Calculations on As2In3P [Pmm2] with GFN1-xTB (tight binding) yield a G_H of 16.41 GPa, a Young's modulus E in the Hill approximation of 44.96 GPa, a Poisson's ratio (Voigt–Reuss–Hill average) of 0.370, a Vickers hardness (empirical model) of 2.478 GPa, a longitudinal wave velocity of the polycrystalline aggregate of 3.879 km s⁻¹ and a transverse acoustic velocity v_T in polycrystalline form of 1.762 km s⁻¹.
With rev-vdW-DF2, we obtain for 2H-tungsten disulphide a G_H of 43.55 GPa, a Young's modulus E in the Hill approximation of 105.1 GPa, a C11 of 243.9 GPa, a C12 of 53.66 GPa and a C13 of 10.75 GPa. In experiments on WS2 (P63/mmc), the Young's modulus is 302.4 GPa (monolayer).
Calculations on Co3PtSi4 [R3] with PET-OMat-S (machine-learned potential) yield a G_H of 75.52 GPa, a Young's modulus E in the Hill approximation of 202.0 GPa, a C11 of 307.5 GPa, a C12 of 154.3 GPa, a C13 of 147.5 GPa and a C33 of 348.9 GPa.
With PBE, we obtain for CdZnO2 [P-6m2] a G_H of 26.94 GPa, a Young's modulus E in the Hill approximation of 74.95 GPa, a C11 of 150.4 GPa, a C12 of 119.3 GPa, a C13 of 88.50 GPa and a C33 of 144.0 GPa.
Calculations on Hg4SSe2Te [P3m1] with r2SCAN yield a G_H of 13.21 GPa, a Young's modulus E in the Hill approximation of 36.32 GPa, a C11 of 65.72 GPa, a C12 of 41.92 GPa, a C13 of 34.39 GPa and a C33 of 80.49 GPa.
Calculations on lanthanum lutetium oxide [P3m1] (in the LaScO3 lattice) with r2SCAN yield a G_H of 47.38 GPa, a Young's modulus E in the Hill approximation of 130.2 GPa, a C11 of 268.1 GPa, a C12 of 191.3 GPa and a C13 of 124.2 GPa.
Calculations on argutite (germanium oxide) with PBEsol yield a G_H of 133.9 GPa, a Young's modulus E in the Hill approximation of 339.1 GPa, a C11 of 302.0 GPa, a C12 of 189.9 GPa and a C13 of 174.7 GPa. In experiments on GeO2 (P42/mnm), the shear modulus is 150 GPa (tetragonal), the Young's modulus is 378 GPa (tetragonal, isotropic average), the C11 is 337.2 GPa (rutile structure, 298 K), the C12 is 188.2 GPa (single crystal, ultrasonics) and the C13 is 187.4 GPa (single crystal, ultrasonics).
Calculations on MnAs2O6 [P-31m] with PBE yield a G_H of 62.90 GPa, a Young's modulus E in the Hill approximation of 163.4 GPa, a C11 of 314.2 GPa, a C12 of 134.4 GPa, a C13 of 62.19 GPa and a C33 of 164.0 GPa.
With LDA, we obtain for GaN4Sc2Y [I4/mmm] a G_H of 127.6 GPa, a Young's modulus E in the Hill approximation of 317.5 GPa, a C11 of 354.9 GPa, a C12 of 94.32 GPa and a C13 of 142.8 GPa.
Calculations on TiS2 [P-3m1] (on the lattice of SnS2) with PBE+D3(BJ) yield a G_H of 15.36 GPa, a Young's modulus E in the Hill approximation of 29.99 GPa, a C11 of 75.94 GPa, a C12 of 1.58 GPa and a C13 of -4.85 GPa.
With SevenNet-0+D3(BJ) (machine-learned potential), we obtain for AlGaLa2O6 [R-3] a G_H of 55.95 GPa, a Young's modulus E in the Hill approximation of 151.4 GPa, a Poisson's ratio (Voigt–Reuss–Hill average) of 0.353, a longitudinal wave velocity of the polycrystalline aggregate of 5.995 km s⁻¹, a transverse acoustic velocity v_T in polycrystalline form of 2.858 km s⁻¹ and a Debye temperature derived from elastic moduli of 425.1 K.
With PET-OMat-S (machine-learned potential), we obtain for MgCdZn2S4 [Amm2] a G_H of 24.86 GPa, a Young's modulus E in the Hill approximation of 65.61 GPa, a Poisson's ratio (Voigt–Reuss–Hill average) of 0.320, a longitudinal wave velocity of the polycrystalline aggregate of 5.052 km s⁻¹, a transverse acoustic velocity v_T in polycrystalline form of 2.600 km s⁻¹ and a Debye temperature derived from elastic moduli of 307.8 K.